[r2SCAN] Mn4GaGe (P2/m), (110) surface: E_vac − E_F = 4.3 eV
[r2SCAN+U+rVV10] CdCl2-type nickel(II) chloride: average volume per atom = 20 Å³ per atom; vs measured: volume 20.31 Å³/atom (diffraction)
[r2SCAN] TaFeAl2 (Pmm2): net spin moment = 0.0 μB/atom
[r2SCAN+U] ZnCo4Fe6GeO16 (Cm): largest site-resolved magnetic moment = 3.99 μ_B, μ_0M_s = 1.17 T, ferromagnetic stabilization energy relative to the lowest competing magnetic order = -60 meV per magnetic atom
[HSE06] FeInO3 (R3m): calculated bandgap = 3.0 eV
[r2SCAN+U+rVV10] HoCoFeCl7 (P-1) (remark: 4f moments left out; the magnetic order is undecided): largest site-resolved magnetic moment = 3.60 μ_B, μ_0M_s = 0.31 T, ferromagnetic stabilization energy relative to the lowest competing magnetic order = 0.0 meV per magnetic atom
[r2SCAN] Ta2MoN (Pmma): average volume per atom = 14 Å³ per atom
[r2SCAN] Ba3MoS6 (Pbcn): largest site-resolved magnetic moment = 1.11 μ_B, μ_0M_s = 0.00 T, ferromagnetic stabilization energy relative to the lowest competing magnetic order = -3 meV per magnetic atom
[r2SCAN] (100)-oriented ThMnCoSn2 surface (P4/nmm): E_vac − E_F = 4.1 eV
[r2SCAN+rVV10] Tl4SnS3 (Pna2_1): modulus of elasticity in shear = 11 GPa, tensile modulus = 28 GPa
[r2SCAN] SrMg2In2N4 (P4/m): volumetric mass density = 5.27 g/cm^3, atomisation energy per atom = 3.82 eV per atom
[r2SCAN] Y4Mn3Co3Al2 (P-6m2): average volume per atom = 18 Å³ per atom